| crystal | space group | system | method | remark | result | experiment |
|---|---|---|---|---|---|---|
| ThGa2 | I4_1/amd | In substitutional on Ga, doped with 25% indium and biaxially strained by +1.6% in the (001) plane | DFT (PBEsol) | - | cell length a 4.278 Å; lattice parameter c 15.04 Å; average distance from the impurity site to the 3 nearest atoms 2.548 Å; ΔV_atom/V_atom 4.177 % | - |
| C | - | N substituting for C in a sheet, 1 in 32 | DFT (PBEsol) | - | cell length a 2.454 Å; out-of-plane distance between the outermost atoms 0.000 Å; average distance from the impurity site to the 3 nearest atoms 1.404 Å; areal strain based on area per atom -0.390 % | - |
| GaSnTe2 | P4/mmm | - | r2SCAN meta-GGA | - | cell length a 4.355 Å; lattice parameter c 6.108 Å; density 6.358 g/cm^3; average nearest-neighbour interatomic distance 3.054 Å; shortest interatomic distance 3.054 Å | - |
| GeSSe | - | I substitutional on Se in a sheet, 1 out of 12 | DFT (PBE) | - | cell length a 3.546 Å; out-of-plane distance between the outermost atoms 3.606 Å; average distance from the impurity site to the 3 nearest atoms 3.132 Å; areal strain based on area per atom 0.639 % | - |
| ordered GaP0.5As0.5 | Pm | Ge substitutional on As (site 1 of 3), 1 out of 6 | r2SCAN meta-GGA | - | cell length a 6.845 Å; b 3.894 Å; lattice parameter c 9.670 Å; average distance from the impurity site to the 4 nearest atoms 2.425 Å; ΔV_atom/V_atom 0.143 % | - |
| cubic Na3SbSe4 | I-43m | P substituting for Se, 1 in 16 | DFT (PBEsol) | - | cell length a 7.383 Å; average distance from the dopant site to its nearest neighbor 2.431 Å; ΔV_atom/V_atom -0.954 % | - |
| Sc2InN3 | I4/mmm | - | DFT-LDA | - | cell length a 3.166 Å; lattice parameter c 13.53 Å; density 6.045 g/cm^3; average nearest-neighbour interatomic distance 2.191 Å; shortest interatomic distance 2.168 Å | - |
| γ-gallium(II) selenide | - | P substitutional on Se (site 2 of 2), 1 out of 14 | PBE+D3(BJ) | - | cell length a 3.783 Å; lattice parameter c 23.18 Å; average distance from the impurity site to the 3 nearest atoms 2.332 Å; ΔV_atom/V_atom -1.884 % | - |
| LaPt2Si2 | P4/nmm | - | r2SCAN meta-GGA | - | cell length a 4.299 Å; lattice parameter c 9.892 Å; density 10.63 g/cm^3; average nearest-neighbour interatomic distance 2.625 Å; shortest interatomic distance 2.456 Å | a = 4.282, c = 9.827 Å (CaBe2Ge2-type tetragonal, powder X-ray diffraction) |
| Ti2Mo3 | - | (100) film, about 13 Å thick ({211} on the underlying cubic axes) | DFT (PBEsol) | - | cell length a 2.762 Å; b 4.417 Å; average nearest-neighbour interatomic distance 2.579 Å; out-of-plane distance between the outermost atoms 11.07 Å | - |
| CdNiSe2 | R3m | - | DFT (PBE) | - | cell length a 4.070 Å; lattice parameter c 20.09 Å; density 5.690 g/cm^3; average nearest-neighbour interatomic distance 2.435 Å; shortest interatomic distance 2.352 Å | - |
| SnSi5C6 | P3m1 | - | DFT-LDA | - | cell length a 3.143 Å; lattice parameter c 15.52 Å | - |
| ordered In0.5Ga0.5P | P3m1 | Zn substitutional on In (site 3 of 3), 1 out of 9 | DFT (PBE) | - | cell length a 4.033 Å; lattice parameter c 19.83 Å; average distance from the impurity site to the 4 nearest atoms 2.378 Å; ΔV_atom/V_atom -1.699 % | - |
| Li3AgCl4 | R-3m | - | DFT (PBEsol) | - | cell length a 3.643 Å; lattice parameter c 36.38 Å; density 3.223 g/cm^3; average nearest-neighbour interatomic distance 2.572 Å; mean separation ⟨d⟩ between lithium and its 6 closest neighbors 2.553 Å | - |
| TiTaNbC3 | P3m1 | - | DFT (PBEsol) | - | cell length a 3.115 Å; lattice parameter c 7.604 Å | - |
| antiferrodistortive strontium titanium oxide | - | Ni substitutional on Ti, 1 out of 8 | DFT (PBEsol) | - | cell length a 5.471 Å; lattice parameter c 7.772 Å; average distance from the impurity site to the 6 nearest atoms 1.897 Å; ΔV_atom/V_atom -1.467 % | - |
| ordered NbAs0.5P0.5 | Pc | - | DFT (PBE) | - | cell length a 4.824 Å; b 4.823 Å; lattice parameter c 6.269 Å | - |
| stannite-type Cu2ZnGeTe4 | - | with -0.5% equibiaxial strain parallel to (001) in the ordered crystal's frame | DFT (PBEsol) | - | cell length a 5.957 Å; lattice parameter c 11.95 Å | unstrained Cu2ZnGeTe4 (I-42m): a = 5.999, c = 11.918 Å (powder X-ray diffraction) |
| Ni3O4 | I4_1/amd | - | DFT (PBEsol) | doubtful | cell length a 5.678 Å; lattice parameter c 8.026 Å | - |
| VAl3O6 | R3 | - | DFT (PBE) | - | cell length a 4.892 Å; lattice parameter c 13.32 Å | - |
| ordered In0.5Ga0.5As | Cm | - | r2SCAN meta-GGA | - | cell length a 21.67 Å; b 4.165 Å; lattice parameter c 7.215 Å; density 5.425 g/cm^3; average nearest-neighbour interatomic distance 2.512 Å; lattice angle β of the conventional cell 109.4 ° | - |
| ordered Si0.5Ge0.5 | P1 | Al substitutional on Si (site 3 of 4), 1 out of 16 | DFT (PBE) | - | cell length a 3.998 Å; b 6.526 Å; lattice parameter c 7.409 Å; average distance from the impurity site to the 4 nearest atoms 2.468 Å; ΔV_atom/V_atom 0.612 % | - |
| FeOF | Pmn21 | - | DFT (PBEsol) | - | cell length a 2.983 Å; b 4.613 Å; lattice parameter c 4.630 Å | - |
| Li2MgBi | P4/mmm | - | r2SCAN meta-GGA | - | cell length a 4.354 Å; lattice parameter c 4.408 Å | - |